| compound | symmetry | system | functional | remark | result | measured |
|---|---|---|---|---|---|---|
| ordered WS1.5Se0.5 | - | atomically thin sheet | RPBE | doubtful | ionization energy 5.63 eV | - |
| ordered Sn0.25Ge0.75 | P-6m2 | -2% equibiaxial strain in (0001) | DFT-r2SCAN | - | strain energy per atom 10.44 meV/atom; mean in-plane stress σ∥ (positive = tensile) -3.191 GPa | - |
| wurtzite Si0.5Ge0.5 | P63mc | -3.6% axial strain in the [0001] direction | Tersoff (force field) | without LO-TO splitting | highest Γ-point phonon frequency 470 1/cm | Si0.5Ge0.5 (diamond-type random alloy, Fd-3m): highest zone-centre phonon = 490 cm⁻¹ (film, 300 K, Raman scattering) |
| SnP2S6 | - | sheet, +4% biaxial strain in its plane | PBE+D3 | - | ionization energy 6.51 eV | - |
| zinc blende aluminium phosphide | - | +3% equibiaxial strain in (111) | DFT-PBEsol | without LO-TO splitting | highest Γ-point phonon frequency 422 1/cm | unstrained AlP (F-43m): zone-centre TO phonon = 54.6 meV, or 440 cm⁻¹ (300 K) |
| InCr2 | I4/mmm | [100]–[001] shear strain: +3.6% | DFT (LDA) | - | computed bandgap energy 0.00 eV | - |
| RhCu2Al3 | Fmm2 | - | DFT-PBE | doubtful: it includes the strain energy of another functional's geometry | formation energy -0.28 eV/atom | - |
| ordered Ga0.5Al0.5P | P3m1 | - | GFN1-xTB (tight binding) | - | average volume per atom 21.9 Å³/atom | - |
| Al2AgCo | P4/mmm | (001) biaxial strain, ε∥ = -3.6%, ε⊥ = 0 | DFT (LDA) | - | magnetic moment per atom 0.00 μ_B/atom | - |
| Ga5AlAs6 | Cm | - | DFT-PBE | - | formation energy -0.36 eV/atom | - |
| CoPd3Si8 | Cmmm | - | PET-OMat-S (machine-learned potential) | - | formation energy -0.27 eV/atom | - |
| HgCaGeSe3 | P-6 | - | DFT-PBE | - | average volume per atom 32.6 Å³/atom | - |
| Fe2Ti4CN | P-3m1 | - | DFT-r2SCAN | - | magnetic moment per atom 0.26 μ_B/atom | - |
| GeSi13 | R3m | +2% biaxial strain in the (0001) plane | DFT-PBE | - | a 3.959 Å; c lattice constant 65.97 Å; ρ 2.436 g/cm3; average distance from each atom to its closest neighbor 2.376 Å; shortest bond length from Si to its first coordination sphere 2.364 Å; maximum distance from Si to its first-shell neighbors 2.428 Å | - |
| Nb3ZrO8 | Pmmm | - | DFT-PBEsol | - | average volume per atom 12.0 Å³/atom | - |
| Mg2YbSb2 | P-3m1 | (0001) biaxial strain, ε∥ = +1.5%, ε⊥ = 0 | PET-OMat-S (machine-learned potential) | doubtful: it relaxed to a cell whose proportions differ from the given one's by over 8% | lowest optical-branch frequency at the BZ center (negative for an imaginary mode) 82.00 1/cm | - |
| ordered Hf0.25Ti0.75O2 | Immm | +1.5% axial strain in the [010] direction | DFT-HSE06 | - | computed lowest direct bandgap 3.656 eV | - |
| VWCrN3 | P3m1 | - | WC | - | N(E) within ~0.2 eV of EF 0.630 states/eV per atom | - |
| ilmenite-type lithium metaarsenate | R-3 | +1.6% equibiaxial strain in (0001) | DFT-PBEsol | - | a 4.924 Å; c lattice constant 14.16 Å; ρ 4.351 g/cm3; average distance from each atom to its closest neighbor 1.887 Å; shortest bond length from As to its first coordination sphere 1.854 Å; maximum distance from As to its first-shell neighbors 1.882 Å | unstrained LiAsO3 (C2/c): density = 3.66 g/cm³ (single crystal, pycnometry); unstrained LiAsO3 (trigonal, R-3): a = 4.808, c = 14.21 Å |
| Pb2SnSeTe2 | P-3m1 | +2.4% axial strain in the [11-20] direction | PBE0 | - | computed bandgap energy 0.93 eV | - |
| Hf2NbMoN4 | P-6m2 | -0.5% biaxial strain in the (0001) plane | DFT-PBEsol | - | a 2.984 Å; c lattice constant 11.02 Å; ρ 11.76 g/cm3; average distance from each atom to its closest neighbor 2.188 Å; shortest bond length from Nb to its first coordination sphere 2.184 Å; maximum distance from Nb to its first-shell neighbors 2.184 Å | - |
| ScSb | Fm-3m | on the lattice of ScAs | DFT-PBE | - | N(E) within ~0.2 eV of EF 0.179 states/eV per atom; average Fermi velocity 7.927 10⁵ m/s; Drude plasma energy ħω_p averaged over directions 3.684 eV; orientation-averaged ρλ product 28.38 10⁻¹⁶ Ω m² | - |
| WC-type niobium mononitride | - | - | DFT-PBEsol | without LO-TO splitting | highest Γ-point phonon frequency 548 1/cm | - |
| phenacite-type germanium(IV) nitride | - | (0001) biaxial strain, ε∥ = +3%, ε⊥ = 0 | DFT-PBE | doubtful | hole effective mass mh* harmonically averaged over directions 3.101 mₑ | - |
| AlGa5P6 | P3m1 | - | r2SCAN+rVV10 | - | CBM effective mass 0.32 mₑ | - |
| V2GeO | Cmmm | at 4 GPa | DFT-PBEsol | - | average volume per atom 11.9 Å³/atom | - |
| CoNiPCl | P3m1 | - | DFT-PBE | - | average volume per atom 15.9 Å³/atom | - |
| scheelite-type AgTcO4 | I41/a | +3% uniaxial strain along [001] | DFT-PBE | - | CBM effective mass 1.08 mₑ | - |
| double perovskite TaBa2ScO6 | Fm-3m | P4/mmm ordering, 100% unlike pairs | r2SCAN+rVV10 | doubtful: it includes the strain energy of another functional's geometry | formation energy -3.61 eV/atom | - |
| w-boron nitride | - | - | GW (G₀W₀@PBE) | - | computed bandgap energy 6.87 eV | BN (phase not stated): band gap = 6.0 eV |
| beta-PtO2 | Pnnm | - | DFT-r2SCAN | - | computed lowest direct bandgap 1.059 eV | - |
| Sn3GeSi2N8 | Pm | at 4 GPa | DFT (LDA) | - | average volume per atom 12.7 Å³/atom | - |